{"compound": "Al2O3", "space_group": "#160", "method": "HSE06@PBE", "calculated lowest direct bandgap [eV]": 5.758, "experiment": "Al2O3 (sapphire, R-3c): band gap = 8.86 eV (perpendicular orientation)"}
{"compound": "MgMnTe2", "space_group": "#156", "system": "keeping the MgZnTe2 lattice", "method": "PBE0", "net magnetic moment μ [Bohr magnetons per atom]": 1.25}
{"compound": "ZrTa2Nb2N5", "space_group": "#160", "method": "DFT (PBE)", "density [g/cc]": 10.67, "average nearest-neighbor distance ⟨d_NN⟩ [Å]": 2.207}
{"compound": "CuGaW2O8", "space_group": "#3", "method": "DFT (PBE)", "enthalpy of formation [eV per atom]": -1.82}
{"compound": "Ga3AlN4", "space_group": "#156", "system": "+1% [0001] uniaxial strain", "method": "DFT (PBE)", "mean ε_trans [%]": -0.174}
{"compound": "WNi2Al", "space_group": "#225", "method": "r2SCAN meta-GGA", "volume per atom [A^3/atom]": 12.6}
{"compound": "BiSbS3", "space_group": "R3m", "method": "r²SCAN+D3(BJ)", "calculated lowest direct bandgap [eV]": 0.778}
{"compound": "InGaSSe", "system": "isolated sheet", "method": "DFT-LDA", "calculated E_gap [eV]": 1.35}
{"compound": "L12 LaPd3", "space_group": "Pm-3m", "method": "DFT-LDA", "remark": "doubtful", "density of states N(E) averaged over approximately E_F ± 0.2 eV [states/eV per atom]": 0.234, "mean magnitude of the group velocity on the Fermi surface [10⁵ m/s]": 7.550}
{"compound": "Pb2HgSTe2", "space_group": "#156", "method": "PET-MAD-S 1.6 (machine-learned potential)", "remark": "without LO-TO splitting", "maximum zone-center phonon frequency (no LO-TO splitting) [1/cm]": 215}
{"compound": "PbSi4C5", "space_group": "#160", "system": "+2.4% biaxial strain parallel to (0001)", "method": "PET-MAD-S 1.6 (machine-learned potential)", "volume per atom [A^3/atom]": 12.3}
{"compound": "LiAg2", "space_group": "P-3m1", "method": "PET-OMAD-S (machine-learned potential)", "lowest zone-center optical phonon frequency (negative if imaginary) [1/cm]": 59.49}
{"compound": "α-CsCl", "space_group": "Pm-3m", "system": "+1.5% biaxial strain in the (001) plane", "method": "revPBE", "calculated lowest direct bandgap [eV]": 4.984, "experiment": "unstrained CsCl (Pm-3m): band gap = 8.3 eV"}
{"compound": "Na4Li2Mn3O6", "space_group": "C2/c", "method": "PBE+U", "lattice parameter along the a axis [Å]": 12.26, "b [Å]": 11.62, "cell parameter along the c axis [Å]": 5.920, "angle β between the conventional lattice vectors a and c [°]": 115.8}
{"compound": "CuCoAl2", "space_group": "#225", "method": "PET-OMat-S (machine-learned potential)", "bulk modulus B [GPa]": 145}
{"compound": "PbSi5Ge6", "space_group": "#5", "method": "GFN1-xTB (tight binding)", "direction-averaged hole mass m_h (harmonic mean) [m₀]": 0.172, "shear modulus (VRH average) [GPa]": 34.04, "isotropic Young's modulus in the Voigt–Reuss–Hill (VRH) scheme [GPa]": 87.88, "Poisson's ratio (Voigt–Reuss–Hill average)": 0.291, "polycrystalline P-wave velocity [km/s]": 5.096}
{"compound": "vacancy-ordered double perovskite Rb2SnCl6", "method": "r2SCAN meta-GGA", "volume per atom [A^3/atom]": 29.3, "experiment": "volume = 28.94 Å³/atom (diffraction)"}
{"compound": "SrIr2", "space_group": "Fd-3m", "system": "+1% biaxial strain in the (001) plane", "method": "SCAN", "density of states N(E) averaged over approximately E_F ± 0.2 eV [states/eV per atom]": 1.032}
{"compound": "SnHfO4", "space_group": "#14", "method": "PBE0@PBE", "calculated E_gap [eV]": 4.80}
{"compound": "WS3", "space_group": "#14", "method": "revPBE", "remark": "doubtful: it includes the strain energy of another functional's geometry", "enthalpy of formation [eV per atom]": -0.25}
{"compound": "PtNiSi2", "space_group": "#31", "system": "+1.5% strain along [010], no Poisson relaxation", "method": "DFT (PBE)", "density of states N(E) averaged over approximately E_F ± 0.2 eV [states/eV per atom]": 0.274}
{"compound": "kagome FeSn", "method": "DFT (PBE)", "remark": "not the ground state", "density [g/cc]": 8.036, "average nearest-neighbor distance ⟨d_NN⟩ [Å]": 2.665, "lattice parameter along the a axis [Å]": 5.293, "cell parameter along the c axis [Å]": 4.459, "avg. NN distance at the Sn site (6 neighbors) [Å]": 2.684, "experiment": "a = 5.3, c = 4.449 Å (CoSn type (B35), X-ray diffraction)"}
{"compound": "chalcopyrite ZnSnAs2", "method": "PET-OMat-S (machine-learned potential)", "enthalpy of formation [eV per atom]": -0.18, "experiment": "formation enthalpy = -58.6 kJ/mol"}
{"compound": "InGaO3", "space_group": "#194", "method": "HSE06+D3(BJ)", "calculated E_gap [eV]": 2.91, "experiment": "InGaO3 (β-Ga2O3 type, C2/m): band gap = 3.3 eV (approximate)"}
{"compound": "InScAsCl", "space_group": "R3m", "method": "rev-vdW-DF2", "density [g/cc]": 3.828, "average nearest-neighbor distance ⟨d_NN⟩ [Å]": 2.634, "lattice parameter along the a axis [Å]": 4.061, "cell parameter along the c axis [Å]": 24.62, "avg. NN distance at the Sc site (3 neighbors) [Å]": 2.545}
{"compound": "TaNiAl2", "space_group": "I-4m2", "system": "-3% uniaxial strain along [001]", "method": "SCAN", "density of states N(E) averaged over approximately E_F ± 0.2 eV [states/eV per atom]": 0.742, "mean magnitude of the group velocity on the Fermi surface [10⁵ m/s]": 3.302}
{"compound": "NbTiSiGe", "space_group": "#47", "method": "DFT (PBEsol)", "volume per atom [A^3/atom]": 15.7}
{"compound": "MgSc2Ga2", "space_group": "#127", "method": "r2SCAN meta-GGA", "lattice parameter along the a axis [Å]": 7.194, "cell parameter along the c axis [Å]": 3.843, "density [g/cc]": 4.236, "average nearest-neighbor distance ⟨d_NN⟩ [Å]": 2.701, "shortest bond length from Ga to its first coordination sphere [Å]": 2.518, "maximum distance from Ga to its first-shell neighbors [Å]": 2.904, "experiment": "a = 7.158, c = 3.917 Å (293 K, diffraction)"}
{"compound": "ilmenite-type LiTaO3", "method": "HSE06@PBE", "calculated E_gap [eV]": 6.26, "experiment": "LiTaO3 (R3c): band gap = 4.7 eV"}
{"compound": "PdAg5Sn2", "space_group": "#25", "method": "MACE-MPA-0 (machine-learned potential)", "enthalpy of formation [eV per atom]": -0.10}
{"compound": "Ta2O5", "space_group": "#65", "system": "+1% biaxial strain parallel to (100)", "method": "DFT (PBEsol)", "ΔE vs. the undeformed cell [meV per atom]": 4.053, "mean in-plane normal stress in the tension-positive convention [GPa]": 4.815}
{"compound": "YHf2Zr", "space_group": "P-6m2", "method": "DFT (PBEsol)", "lattice parameter along the a axis [Å]": 3.242, "cell parameter along the c axis [Å]": 10.34, "density [g/cc]": 9.476, "average nearest-neighbor distance ⟨d_NN⟩ [Å]": 3.128, "shortest bond length from Y to its first coordination sphere [Å]": 3.242, "maximum distance from Y to its first-shell neighbors [Å]": 3.294}